Calculated properties

MoTi3C2Si2 (space group Pmm2) by HISS -> average volume per atom 13.2 Å³/atom
BaInGaTe4 (space group P-42m) by MACE-MPA-0 (machine-learned potential) -> formation energy from the elements -0.82 eV/atom
Zr2TiCo6Sn3 (space group Immm) by PET-OMat-S (machine-learned potential) -> minimum optical phonon frequency ω_min at the Γ point (imaginary modes negative) 102.9 1/cm
ω-niobium, +3% [1-100] uniaxial strain, lateral dimensions fixed by DFT (PBEsol) (remark: without LO-TO splitting) -> highest-frequency Γ mode without LO–TO splitting 187 1/cm
TaNb2N3 (space group Imm2) by r2SCAN meta-GGA -> calculated density 10.44 g/cm^3, avg. NN distance r_NN 2.218 Å, cell length a 2.903 Å, unit-cell edge length b 2.903 Å, c 30.86 Å, avg. NN distance at the N site (6 neighbors) 2.232 Å
CdHg3Te4 (space group I-42m) by PET-OMat-S (machine-learned potential) -> average volume per atom 36.9 Å³/atom
L10 NiPt (space group P4/mmm) by HSE06 hybrid DFT -> formation energy from the elements -0.35 eV/atom [experiment: Pt0.5Ni0.5 (alloy, Fm-3m): formation enthalpy -9.264 kJ/mol (298 K, solid solution, from solid Pt and Ni)]
CS2 (space group R-3c), at 2 GPa by HSE06+D3(BJ) (remark: without LO-TO splitting) -> highest-frequency Γ mode without LO–TO splitting 1606 1/cm [experiment: CS2 (Cmce) at ambient pressure: highest zone-centre phonon 1530 cm⁻¹ (ATR infrared)]
BaGeAs2O8 (space group C2/m), -2% biaxial strain in the (001) plane by HSE12s -> calculated bandgap energy 5.70 eV
Mg3CuGa2Al3 (space group P-62m) by rev-vdW-DF2 -> electronic density of states near the Fermi level (within about 0.2 eV) 0.306 states/eV per atom
CuRh2Al (space group Fm-3m) by DFT (PBEsol) -> electronic density of states near the Fermi level (within about 0.2 eV) 0.992 states/eV per atom, average Fermi velocity 3.445 10⁵ m/s
Mo2SeTe3 (space group Pm), uniaxial [100] strain of +3% by HSE06+D3(BJ) -> electronic density of states near the Fermi level (within about 0.2 eV) 0.240 states/eV per atom, strain energy per atom 9.007 meV per atom, σ (uniaxial, tension positive) 4.278 GPa
RaSrSeTe (space group R3m) by N12 -> calculated bandgap energy 1.82 eV
VP2 (vanadium diphosphide) (space group P6/mmm) by AM05 -> electronic density of states near the Fermi level (within about 0.2 eV) 0.835 states/eV per atom, average Fermi velocity 4.764 10⁵ m/s
ZnHg3Se4 (space group R3m) by MACE-MPA-0 (machine-learned potential) -> minimum optical phonon frequency ω_min at the Γ point (imaginary modes negative) 18.77 1/cm
Lu2SbTe (space group R3m), on the lattice of Y2SbTe by r2SCAN meta-GGA -> avg. NN distance r_NN 3.057 Å, avg. NN distance at the Lu site (6 neighbors) 3.115 Å
Sc5Y3N8 (space group P4mm) by SG4 -> formation energy from the elements -1.84 eV/atom
Fr2KH3 (space group I4/mmm) by r2SCAN meta-GGA -> conduction-band effective mass 0.50 m0
Ta4NbVN6 (space group P-6) by r2SCAN meta-GGA -> electronic density of states near the Fermi level (within about 0.4 eV) 0.173 states/eV per atom
Ti2Al3 (space group Fdd2) by PET-OMAD-S (machine-learned potential) -> G_H 70.28 GPa, Young's modulus (Voigt–Reuss–Hill average) 172.2 GPa, Poisson's ratio from the Hill-averaged bulk and shear moduli 0.225, longitudinal sound velocity v_l (polycrystalline) 7.327 km/s, v_t (polycrystal) 4.363 km/s, elastic Debye temperature θ_D 571.9 K
SrPbFeBiO6 (space group F-43m) by vdW-DF (remark: not the ground state; doubtful: the result may owe much to the strain of another method's geometry) -> electronic density of states near the Fermi level (within about 0.2 eV) 0.241 states/eV per atom, spin polarization near E_F -87.35 %, largest atomic spin magnetic moment 2.519 μB
AuInAg2 (space group P4mm) by HISS+SOC -> calculated bandgap energy 0.00 eV
CsKO2Cl (space group Cm) by DFT (PBEsol) -> electronic density of states near the Fermi level (within about 0.2 eV) 1.759 states/eV per atom, G_H 6.74 GPa, Young's modulus (Voigt–Reuss–Hill average) 17.94 GPa, Poisson's ratio from the Hill-averaged bulk and shear moduli 0.332, longitudinal sound velocity v_l (polycrystalline) 2.985 km/s, v_t (polycrystal) 1.498 km/s
Mg3CdO4 (space group Cmmm) by BEEF-vdW -> G_H 85.20 GPa, Young's modulus (Voigt–Reuss–Hill average) 212.3 GPa, Poisson's ratio from the Hill-averaged bulk and shear moduli 0.246, longitudinal sound velocity v_l (polycrystalline) 7.280 km/s, v_t (polycrystal) 4.225 km/s